How well do first-principles methods describe SrAgBi (P63/mmc)?

### Volume
| source | value | notes |
|---|---|---|
| PET-MAD-S 1.6 (machine-learned potential) | 30.17 Å³/atom | calculated |
| PBE | 30.95 Å³/atom | calculated |
| PET-OMAD-S (machine-learned potential) | 29.01 Å³/atom | calculated |
| PBEsol | 29.03 Å³/atom | calculated |
| r2SCAN | 30.26 Å³/atom | calculated |
| SCAN | 29.68 Å³/atom | calculated |
| r2SCAN+rVV10 | 29.54 Å³/atom | calculated |
| optB88-vdW | 30.36 Å³/atom | calculated |
| LDA | 27.81 Å³/atom | calculated |
| MACE-MPA-0+D3(BJ) (machine-learned potential) | 28.07 Å³/atom | calculated |
| expt. | 29.10 Å³/atom | diffraction |

### Lattice constant a
| source | value | notes |
|---|---|---|
| r2SCAN | 4.902 Å | calculated |
| PBE | 4.944 Å | calculated |
| expt. | 4.876 Å | BeZrSi type |

### Lattice constant c
| source | value | notes |
|---|---|---|
| r2SCAN | 8.719 Å | calculated |
| PBE | 8.781 Å | calculated |
| expt. | 8.48 Å | diffraction |